Calculated properties

We ran PBEsol+SOC on AlGa5P4As2 in Cm and found that its calculated band gap is 1.30 eV.
When Ti2ZrPb3O9 in Pmm2 (under biaxial strain of +1% in the (100) plane) is calculated with GGA-PBEsol, the volume per atom is 13.5 Å^3/atom.
When PbMoO5 in Amm2 is calculated with GGA-PBEsol, the lowest Γ-point phonon frequency excluding acoustic modes (imaginary reported as negative) is -310.9 cm^-1.
We ran GGA-PBE on Mn2SrBaO5 in Pmc2_1 (treated as non-magnetic) and found that its energy difference ΔE with respect to the ferromagnetically initialised state is 1350 meV per Mn atom.
We ran GGA-PBE on tetragonal strontium magnesium tungstate (5 GPa) and found that its lattice parameter a is 5.556 angstrom, its lattice parameter c is 7.971 angstrom, its mass per unit volume is 6.470 g cm⁻³, its nearest-neighbor distance averaged over all atoms is 2.074 angstrom, its distance from tungsten to the closest atom in its first coordination shell is 1.928 angstrom and its maximum first-shell W–neighbour separation r_max is 1.932 angstrom. In the lab, Sr2MgWO6 (I4/m) at ambient pressure shows a = 5.588, c = 7.949 Å (295 K, X-ray diffraction).
When PbFCl-type SrFBr ([001], [110] shear strain component = +3.6%) is calculated with GGA-PBEsol, the lowest Γ-point phonon frequency excluding acoustic modes (imaginary reported as negative) is 89.66 cm^-1, the ⟨ε_∞⟩ is 3.330 and the mean long-wavelength refractive index is 1.825. When unstrained SrFBr (P4/nmm) is measured, the refractive index is 1.728 (powder, at 589 nm, in the basal plane, grain immersion in white light).
When MoNb in Pm-3m is calculated with PBE+D2, the density of states N(E) averaged over approximately E_F ± 0.2 eV is 0.586 states/eV per atom, the Fermi-surface average of v_F is 8.378 10⁵ m/s and the energy relative to the P2/m phase is -58.99 meV per atom.
When Mn4SeTe3 in P4mm (under biaxial strain of -1% in the (001) plane) is calculated with r²SCAN+rVV10, the net magnetization is 0.00 μB per atom.
We ran GGA-PBE on half-Heusler SnCuMg and found that its volume per atom is 20.3 Å^3/atom. Measurements on it find a volume of 20.09 Å³/atom (diffraction).
We ran GGA-PBE on alpha-zirconium monosilicide (under biaxial strain of -0.75% in the (010) plane) and found that its maximum first-shell Si–neighbour separation r_max is 2.907 angstrom and its perpendicular strain ε_⊥ along the (010) normal is 0.575 %.
When Pd2GeSi in P21/m is calculated with GGA-PBEsol, the average of the 10 shortest interatomic distances from the Pd site is 2.692 angstrom.
We ran GGA-PBE on WNbS4 in P-6m2 (under biaxial strain of +1% in the (0001) plane) and found that its density of states N(E) averaged over approximately E_F ± 0.2 eV is 0.433 states/eV per atom.
We ran CHGNet 0.3.0 (machine-learned potential) on Pb2W in P6_222 and found that its volume per atom is 23.7 Å^3/atom.
When WN in P63mc is calculated with PET-MAD-S 1.6 (machine-learned potential), the volume per atom is 10.1 Å^3/atom. As measured, WN (P-6m2) has a volume of 10.23 Å³/atom (diffraction).
When Ca2BiTaO6 in I4/m is calculated with HSEsol, the calculated smallest valence-to-conduction band gap at the same k-point is 3.526 eV.
We ran rSCAN on MnFePd6 in P4/mmm and found that its density of states N(E) averaged over approximately E_F ± 0.2 eV is 0.629 states/eV per atom, its spin polarisation in the vicinity of the Fermi level is -35.38 % and its largest single-site spin moment (m_max) is 4.058 μB.
When ZnPdP4 in Pc (uniaxial strain ∥ [001]: -1%) is calculated with GGA-PBEsol, the electron band mass is 0.29 m0.
When niobium arsenide in I4_1md is calculated with GGA-PBEsol (remark: without LO-TO splitting), the highest phonon wavenumber at q = 0 (without LO–TO splitting) is 262 cm^-1. Experimentally, it has a highest zone-centre phonon of 268.2 cm⁻¹ (non-centrosymmetric body-centred tetragonal (NbAs type), single crystal, 300 K, polarized micro-Raman).
We ran SevenNet-l3i5 (machine-learned potential) on NbTa2Si6 in C222 (5 GPa) and found that its volume per atom is 14.3 Å^3/atom.
We ran r²SCAN+rVV10 on Ge4SSe2Te in Pm and found that its electron band mass is 0.35 m0.
We ran GGA-PBEsol on ZnCd2Te3 in P3m1 and found that its volume per atom is 32.1 Å^3/atom.
We ran PET-OMat-S (machine-learned potential) on Ti5Zr3Si8 in Pmm2 (2 GPa) and found that its volume per atom is 15.9 Å^3/atom.
We ran GLLB-SC on a sheet of ZrPtS2Se2 (+0.75% biaxial strain in its plane) and found that its calculated band gap is 1.18 eV.
We ran r²SCAN on AlB2-type hafnium diboride in P6/mmm and found that its c33 is 467.0 GPa, its c44 is 273.5 GPa, its Hill-averaged Poisson ratio is 0.133, its v_L (polycrystal) is 7.315 km s⁻¹, its aggregate shear-wave velocity V_S is 4.759 km s⁻¹ and its Debye characteristic temperature from elastic data is 724.5 K. When it is measured, the Poisson's ratio is 0.12 (AlB2 type) and the Debye temperature is 550 K.